InAl5NP3As2 [No. 6] | r2SCAN | formation energy: -0.57 eV/atom
SnHf4S7Se3 [No. 156] | r²SCAN+D3(BJ) | formation energy: -1.55 eV/atom
Fe3Co3Mn2 [Fmmm] | HSE06 (remark: doubtful: it includes the strain energy of another functional's geometry) | formation energy: 0.31 eV/atom
AgNi8 [No. 139] | PBEsol | formation energy: 0.11 eV/atom
SrK2O2 [No. 164] | MACE-MPA-0 (machine-learned potential) | formation energy: -1.73 eV/atom
CdSbO2F [No. 11] | SevenNet-0+D3(BJ) (machine-learned potential) | formation energy: -1.61 eV/atom
InCu3AuNi [No. 156] | PET-OMat-S (machine-learned potential) | formation energy: 0.02 eV/atom
Zn2BaSi [No. 194] | PET-MAD-S 1.6 (machine-learned potential) | formation energy: -0.23 eV/atom
VCu3 [Fm-3m] | r²SCAN+rVV10 | formation energy: 0.16 eV/atom
La2PdAuAg4 [P1], P1 order with 67% unlike pairs | HSE06 (remark: doubtful: it includes the strain energy of another functional's geometry) | formation energy: -0.43 eV/atom
PtTe2 [Pa-3] | MACE-MPA-0 (machine-learned potential) (remark: doubtful: it includes the strain energy of another functional's geometry) | formation energy: -0.29 eV/atom [measured: PtTe2 (P-3m1): formation enthalpy = -0.28 eV/atom (powder, 298.15 K, calorimetry)]
Pt2CaSrO6 [No. 12] | PBEsol | formation energy: -1.64 eV/atom
WC [No. 198] | rSCAN | formation energy: 0.73 eV/atom [measured: WC (P-6m2): formation enthalpy = -40.2 kJ/mol (298 K)]
In3BP2As2 [Cmm2] | HSE06 | formation energy: -0.12 eV/atom
Al4Ni2IrCu [No. 25] | PBEsol | formation energy: -0.63 eV/atom
Ge6SnSe8 [No. 148] | LDA (remark: doubtful: it includes the strain energy of another functional's geometry) | formation energy: -0.17 eV/atom
IrRu8 [I4/mmm] | SevenNet-l3i5 (machine-learned potential) | formation energy: 0.06 eV/atom
HfSn2Se5S [No. 8] | MS-PBEl (remark: doubtful: it includes the strain energy of another functional's geometry) | formation energy: -0.64 eV/atom
MnHgMg2Te4 [No. 156] | SCAN (remark: not the ground state) | formation energy: -0.64 eV/atom
YCa2Se3 [No. 164] | r²SCAN+D3(BJ)-ATM | formation energy: -2.25 eV/atom
NiLi2Sr [No. 63] | r2SCAN | formation energy: 0.12 eV/atom
Mn4V3Ti [No. 12] | PBEsol | formation energy: -0.33 eV/atom
Mg2SnPb2Se5 [No. 107] | PBEsol | formation energy: -0.74 eV/atom
Mg2Ni [I4/mcm] | PBEsol | formation energy: -0.15 eV/atom [measured: Mg2Ni (P6222): formation enthalpy = -36.3 kJ/mol, or -0.1254 eV/atom (calorimetry)]
Ga2InZn3Rh8Ti2 [No. 139] | PBEsol | formation energy: -0.68 eV/atom
AlCoCuMn [No. 216] | SevenNet-0 (machine-learned potential) | formation energy: -0.21 eV/atom
Rh3Ag2 [R-3m] | SevenNet-l3i5 (machine-learned potential) | formation energy: 0.08 eV/atom
ZnCa [No. 63] | HSE06 (remark: doubtful: it includes the strain energy of another functional's geometry) | formation energy: -0.20 eV/atom
ScPS2 [No. 15] | PBEsol | formation energy: -0.93 eV/atom
Sn2TiHfSe2Te6 [No. 1] | r²SCAN+D3(BJ) | formation energy: -0.57 eV/atom
Au5Mn [No. 65] | BEEF-vdW (remark: doubtful: it includes the strain energy of another functional's geometry) | formation energy: 0.01 eV/atom
SrPb2SnTe4 [P4/mmm] | vdW-DF-cx (remark: doubtful: it includes the strain energy of another functional's geometry) | formation energy: -0.75 eV/atom